trigonal CdTiSO$_{6}$ (space group P312)
functional: r2SCAN
cell volume per atom: 10.8 Å^3/atom

V2Pt3Zn (space group P4/mmm), +0.75% uniaxial strain along [001]
functional: SevenNet-l3i5 (machine-learned potential)
cell volume per atom: 14.4 Å^3/atom

orthorhombic Sc$_{2}$AgGa$_{3}$ (space group Pmm2), external pressure of 8 GPa
functional: PBEsol
cell volume per atom: 16.3 Å^3/atom

Zn4SnSe5 (space group I4/mmm)
functional: HSE06
cell volume per atom: 20.6 Å^3/atom

tetragonal YCo$_{2}$SiSb (space group I4mm)
functional: rev-vdW-DF2
cell volume per atom: 16.7 Å^3/atom

Al3GaN4 (space group P-43m)
functional: LDA
cell volume per atom: 10.5 Å^3/atom

rhombohedral GeBi$_{2}$Se$_{4}$ (space group R-3m), external pressure of 1 GPa
functional: rVV10
cell volume per atom: 27.5 Å^3/atom

SrRu3Ga2 (space group P6/mmm)
functional: PET-OMat-S (machine-learned potential)
cell volume per atom: 18.0 Å^3/atom

monoclinic Pb$_{2}$Ca$_{2}$IBr$_{7}$ (space group Cm)
functional: rVV10
cell volume per atom: 35.1 Å^3/atom

tetragonal Ag$_{4}$Pd$_{4}$Ge (space group I4/mmm)
functional: PBEsol
cell volume per atom: 15.5 Å^3/atom

tetragonal RbNa$_{2}$TaSe$_{4}$ (space group I-42m), external pressure of 8 GPa
functional: SCAN+rVV10
cell volume per atom: 24.5 Å^3/atom

tetragonal WPt$_{3}$Cu$_{2}$ (space group P4/mmm)
functional: MS-PBEl
cell volume per atom: 13.8 Å^3/atom

tetragonal MgAs$_{2}$ (space group I4$_{1}$22)
functional: PBEsol
cell volume per atom: 23.7 Å^3/atom

orthorhombic InGa$_{6}$As$_{5}$Sb$_{2}$ (space group Imm2), external pressure of 3 GPa
functional: r2SCAN
cell volume per atom: 24.1 Å^3/atom

rhombohedral Cu$_{2}$Ge$_{3}$S$_{2}$Se$_{3}$ (space group R3m), external pressure of 0.5 GPa
functional: PBEsol
cell volume per atom: 17.9 Å^3/atom

rhombohedral indium monotelluride (space group R-3m)
functional: r2SCAN+rVV10
cell volume per atom: 36.1 Å^3/atom
lab value: InTe (Fm-3m): volume = 29.22 Å³/atom (diffraction)

M'-yttrium tantalate (space group P2/c)
functional: CHGNet 0.3.0 (machine-learned potential)
cell volume per atom: 12.7 Å^3/atom
lab value: volume = 12.22 Å³/atom (diffraction)

niobium gallium carbide MAX phase (space group P6$_{3}$/mmc), (11-20) biaxial strain, ε = +2.4%
functional: PBEsol
cell volume per atom: 14.6 Å^3/atom

TiRh3 (space group R-3m)
functional: MS-PBEl
cell volume per atom: 14.0 Å^3/atom
lab value: TiRh3 (Pm-3m): volume = 13.96 Å³/atom (diffraction)

tetragonal Ni$_{2}$AgIn (space group P4/mmm)
functional: r2SCAN
cell volume per atom: 14.3 Å^3/atom

AgAlS2 (space group Pna21), at 6 GPa
functional: r2SCAN+D4
cell volume per atom: 19.5 Å^3/atom
lab value: AgAlS2 (P3m1) at ambient pressure: volume = 18.14 Å³/atom (diffraction)

orthorhombic NbAuLi (space group Cmme)
functional: BLYP
remark: doubtful: it relaxed to a cell whose proportions differ from the given one's by over 8%
cell volume per atom: 17.5 Å^3/atom

monoclinic Pb$_{4}$Zn$_{2}$S$_{3}$Se$_{3}$ (space group C2/m)
functional: PBEsol
cell volume per atom: 25.3 Å^3/atom

tetragonal Rh$_{2}$CuAl (space group P4/mmm)
functional: PBEsol
cell volume per atom: 12.8 Å^3/atom